DFT results

Tb3Fe5O12 in Ia-3d / rVV10 / bulk modulus B: 153 GPa
CaZn2 in Imma / DFT-r2SCAN / bulk modulus B: 51 GPa
epsilon-iron monosilicide / DFT-HSE06 / bulk modulus B: 150 GPa; vs lab value: bulk modulus 178 GPa (X-ray diffraction in a diamond anvil cell)
lanthanum hexaboride (LaB6) in Pm-3m, cubic / DFT-PBE / bulk modulus B: 175 GPa; vs lab value: bulk modulus 163.2 GPa (single crystal, 300 K, derived from measured elastic constants, sound velocity)
wurtzite-derived beryllium silicon nitride / HSEsol / bulk modulus B: 245 GPa
wolframite-type magnesium tungstate / optB88-vdW, under hydrostatic pressure / bulk modulus B: 142 GPa; vs lab value: bulk modulus 160 GPa (wolframite, powder, high-pressure x-ray diffraction)
K2Ca(CO3)2 in R-3m, rhombohedral / HSE06+D3 / bulk modulus B: 55 GPa; vs lab value: bulk modulus 46.9 GPa (single crystal, 295 K, single-crystal and powder synchrotron XRD in a diamond anvil cell)
cubic boron arsenide in F-43m, cubic / r2SCANh / bulk modulus B: 145 GPa; vs lab value: bulk modulus 148 GPa (zinc blende)
cobalt carbonate (CoCO3) in R-3c, rhombohedral / PBE+U / bulk modulus B: 114 GPa; vs lab value: bulk modulus 125 GPa (calcite structure, powder, 300 K, high-pressure energy-dispersive XRD)
Na2Mg(CO3)2 in R-3 / HSE06, Reuss's bound, as under hydrostatic pressure / bulk modulus B: 65 GPa; vs lab value: bulk modulus 68.6 GPa (single crystal, synchrotron single-crystal XRD in a diamond-anvil cell)
rock-salt chromium nitride / optB88-vdW / bulk modulus B: 255 GPa; vs lab value: bulk modulus 257 GPa (powder, 300 K, synchrotron X-ray diffraction in a large-volume press)
L12 NbRh3 / vdW-DF3-opt2 / bulk modulus B: 269 GPa
smithsonite (ZnCO3) in R-3c / rev-vdW-DF2 / bulk modulus B: 124 GPa; vs lab value: bulk modulus 124 GPa (compression equation of state)
hexagonal gallium nitride, on the r2SCAN structure / AFQMC, under hydrostatic pressure (remark: in a supercell of 12 atoms, carried to the infinite crystal by the RPA) / bulk modulus B: 196 GPa; vs lab value: bulk modulus 210 GPa (hexagonal, Voigt average of measured single-crystal stiffnesses)
thorianite (thorium dioxide) / LAK / bulk modulus B: 189 GPa; vs lab value: bulk modulus 193 GPa (fluorite)
δ-MoN in P63mc / vdW-DF3-opt2 / bulk modulus B: 352 GPa; vs lab value: bulk modulus 335 GPa (hexagonal delta, powder, synchrotron XRD in diamond-anvil cell)